{"compound": "Sc2GaN3", "space_group": "No. 12", "system": "-3% axial strain in the [100] direction", "method": "DFT (PBE)", "cell volume per atom [Å3/atom]": 10.8}
{"compound": "In2SeS", "space_group": "No. 187", "system": "-1% equibiaxial strain in (0001)", "method": "r2SCAN+D3(BJ)", "cell volume per atom [Å3/atom]": 27.7}
{"compound": "La2MnAlO6", "space_group": "No. 148", "method": "PET-OMat-S (machine-learned potential)", "cell volume per atom [Å3/atom]": 11.8}
{"compound": "CaYPS", "space_group": "No. 123", "method": "MACE-MPA-0 (machine-learned potential)", "cell volume per atom [Å3/atom]": 23.1}
{"compound": "KNbS3", "space_group": "No. 160", "method": "DFT (PBEsol)", "cell volume per atom [Å3/atom]": 22.9}
{"compound": "CrMoB2", "space_group": "No. 119", "method": "DFT (PBEsol)", "cell volume per atom [Å3/atom]": 9.2}
{"compound": "Sn3Ge3As8", "space_group": "No. 166", "system": "at p = 2 GPa", "method": "r2SCAN meta-GGA", "cell volume per atom [Å3/atom]": 23.8}
{"compound": "ZrTiO4", "space_group": "Pmmn", "method": "rigid-ion Morse (force field)", "cell volume per atom [Å3/atom]": 11.4}
{"compound": "rock-salt magnesium telluride", "method": "DFT (PBEsol)", "cell volume per atom [Å3/atom]": 25.8, "measured": "MgTe (P63mc): volume = 32.42 Å³/atom (diffraction)"}
{"compound": "InGaSe3", "space_group": "No. 194", "method": "SevenNet-0 (machine-learned potential)", "cell volume per atom [Å3/atom]": 25.8}
{"compound": "Hf2Zr5N7", "space_group": "C2/m", "system": "-2.4% biaxial strain in the (010) plane", "method": "PET-OMat-S (machine-learned potential)", "cell volume per atom [Å3/atom]": 11.6}
{"compound": "Zr2Ti2Ge3Si5", "space_group": "C2", "method": "DFT (PBEsol)", "cell volume per atom [Å3/atom]": 15.7}
{"compound": "silicon carbide", "space_group": "No. 187", "method": "GFN1-xTB (tight binding)", "cell volume per atom [Å3/atom]": 9.8, "measured": "SiC (24-layer polytype, R3m): volume = 10.37 Å³/atom (diffraction)"}
{"compound": "Ti3Pt3Ge2Si", "space_group": "I-4m2", "method": "PET-MAD-S 1.6+D3(BJ) (machine-learned potential)", "cell volume per atom [Å3/atom]": 17.0}
{"compound": "CoPt2Ni", "space_group": "No. 166", "method": "EAM (force field)", "cell volume per atom [Å3/atom]": 12.8}
{"compound": "Ca2ZrSnO6", "space_group": "No. 123", "system": "at p = 8 GPa", "method": "DFT-LDA", "cell volume per atom [Å3/atom]": 12.6}
{"compound": "CoPtNi2", "space_group": "No. 47", "method": "MACE-MPA-0 (machine-learned potential)", "cell volume per atom [Å3/atom]": 12.3}
{"compound": "Cd2LiGe", "space_group": "No. 216", "system": "at p = 3 GPa", "method": "PET-MAD-S 1.6 (machine-learned potential)", "cell volume per atom [Å3/atom]": 18.5}
{"compound": "Ni7Pd", "space_group": "No. 225", "method": "DFT (PBEsol)", "cell volume per atom [Å3/atom]": 11.0}
{"compound": "NiRu", "space_group": "No. 123", "method": "DFT-LDA", "cell volume per atom [Å3/atom]": 11.6}
{"compound": "La3CoAl2O9", "space_group": "No. 123", "method": "MACE-MPA-0 (machine-learned potential)", "cell volume per atom [Å3/atom]": 11.3}
{"compound": "thortveitite-type scandium disilicate", "system": "+2% equibiaxial strain in (001)", "method": "PET-OMat-S+D3(BJ) (machine-learned potential)", "cell volume per atom [Å3/atom]": 11.8, "measured": "unstrained Sc2Si2O7 (C2/m): volume = 11.47 Å³/atom (diffraction)"}
{"compound": "tungsten trioxide", "space_group": "No. 63", "method": "DFT (PBEsol)", "cell volume per atom [Å3/atom]": 14.0, "measured": "WO3 (P21/c): volume = 13.22 Å³/atom (diffraction)"}
{"compound": "Mg2AlTaO6", "space_group": "No. 225", "method": "DFT (PBEsol)", "cell volume per atom [Å3/atom]": 10.9}